Simulation summary

revPBE predicts that Ta₂AgAl₅ in P4/mmm has a mean density of states in a window of roughly ±0.4 eV centred on E_F of 0.518 states/eV per atom.

DFT (PBE) predicts that MnVSi₂ in P2₁ (remark: doubtful: it includes the strain energy of another functional's geometry) has a formation energy of -0.42 eV atom⁻¹.

DFT (r2SCAN) predicts that PtNiGe₂ in Pmn2₁ has a mean density of states in a window of roughly ±0.2 eV centred on E_F of 0.292 states/eV per atom.

DFT (PBEsol) predicts that Ge substituting for Si (site 1 of 2) in PtPdSi2 in P21/m (6.25% Ge) has a mean density of states in a window of roughly ±0.4 eV centred on E_F of 0.253 states/eV per atom.

DFT (PBEsol) gives a rubidium-on-cesium substitution (Rb_Cs) in rock-salt cesium chloride in Fm3̄m (1 out of 16) a ΔE_sub of 0.10 eV.

DFT (PBE) gives the (110) face of CuAu-I-type NiMn (d_slab = 8.2 Å) an avg. NN distance r_NN of 2.476 Å, a slab thickness d between the centres of the outermost atoms of 6.262 Å and a minimum interatomic distance of 2.418 Å.

rev-vdW-DF2 gives NbWSi₄ in C2/m a calculated band gap of 0.00 eV.

DFT (r2SCAN) gives rhombohedral aluminium carbide a mean atomic volume of 11.5 A^3/atom. When it is measured, the volume is 11.42 Å³/atom (diffraction).